Calculations on monoclinic Mo1 Re1 S8 W2 (Pm, no. 6) with PBE+D3(BJ) yield a computed energy gap of 0.00 eV.
Calculations on rock-salt indium phosphide (Fm-3m, no. 225) with GFN1-xTB (tight binding) yield a cell volume per atom of 20.1 Å³/atom. Experimentally, InP (F-43m) has a volume of 25.41 Å³/atom (diffraction).
With GGA-PBEsol, we obtain for GaN (P63/mmc) a cell volume per atom of 9.6 Å³/atom. Experiment gives GaN (P63mc) a volume of 11.52 Å³/atom (diffraction).
With GGA-PBE, we obtain for trigonal O6 Sc1 Y3 (P3m1, no. 156) (keeping the La₃ScO₆ lattice) a computed minimum direct energy gap of 3.569 eV.
With r²SCAN, we obtain for a sheet of MoS₂ (molybdenum disulfide) (remark: without LO-TO splitting) a highest Γ-point phonon frequency of 468 cm^-1.
Calculations on monoclinic Co1 Pt1 Si2 (Pm, no. 6) (pressurized to 12 GPa) with DFT-LDA yield a density of states N(E) averaged over approximately EF ± 0.4 eV of 0.242 states/eV per atom.
With HSE06@PBE, we obtain for alpha-germanium telluride a computed energy gap of 0.63 eV. As measured, it has an optical gap of 0.8 eV (crystalline, approximate absorption edge, probably Burstein-shifted above the true gap).
Calculations on YGe2TaO6 (Fm-3m) with MACE-MPA-0 (machine-learned potential) yield a ΔEf of -2.01 eV per atom.
With PBE+D3(BJ), we obtain for monoclinic Au1 In1 O6 P2 (C2, no. 5) a computed minimum direct energy gap of 0.551 eV.
With PET-OMat-S (machine-learned potential), we obtain for Pb3Si5 (Pmm2) (-1% biaxial strain in the (001) plane) (remark: doubtful: it relaxed to a cell whose proportions differ from the given one's by over 8%) an E(ε) − E(0) of 0.798 meV atom⁻¹ and a half-trace of the in-plane stress tensor (compression negative) of -0.427 GPa.
Calculations on hexagonal BP (boron phosphide) (P6₃/mmc, no. 194) with GFN1-xTB (tight binding) yield a G_VRH of 39.04 GPa, a VRH Young's modulus of 100.1 GPa, a ΔE relative to P-6m2 of -1.51 meV atom⁻¹ and a Hill-averaged Poisson ratio of 0.282. In the lab, BP (F-43m) shows a shear modulus of 157 GPa (polycrystal, derived from nanoindentation modulus and X-ray bulk modulus), a Young's modulus of 362 GPa (polycrystal, nanoindentation) and a Poisson's ratio of 0.19.
Calculations on rhombohedral Si3 Sn1 (R3m, no. 160) with GGA-PBE yield a cell volume per atom of 24.1 Å³/atom.
With MACE-MPA-0 (machine-learned potential), we obtain for tetragonal C1 Hf1 N1 V1 (P4/mmm, no. 123) (+2% (001) biaxial strain) a cell volume per atom of 11.1 Å³/atom.
With GGA-PBE, we obtain for tetragonal Ag1 In4 Ni1 (I422, no. 97) (-0.5% (001) biaxial strain) a relative change in the (001) interplanar spacing of 0.631 %.
With SCAN, we obtain for cubic O4 Si1 Sn1 (F-43m, no. 216) (remark: doubtful) a hole conductivity effective mass (directional harmonic mean) of 2.598 m_0.
Calculations on hexagonal C2 Ga1 V1 (P6₃mc, no. 186) with GGA-PBE yield an incompressibility of 160 GPa.